DFT results

Formula  Space group  Case  Theory  net spin moment [μB per atom]  measured
Gadox (Gd₂O₂S)  -  +2.25% isotropic strain within the (112̄0) plane  PBEsol  2.80  -
tetragonal MnLi₂SiTe₄  I4̄2m  -  PBEsol  0.62  -
cubic TaFeCo₄  F4̄3m  -  LDA  0.96  -
hexagonal Nb₃VTe₈  P6̄m2  -  PBEsol  0.08  -
CsFeI3  P63/mmc  spins ferromagnetic  WC  0.80  -
monoclinic IrCo₃  C2/m  -  r2SCAN  1.64  -
rhombohedral Fe₃Sn₂  R3̄m  at p = 6 GPa  PBEsol  1.16  Fe3Sn2 (R-3m): net moment 1.26 μB/atom (roughly, at 5 K, by magnetometry, on a single crystal)
tetragonal PuNTe  P4/nmm  +2% isotropic strain within the (001) plane  HSE06  1.15  -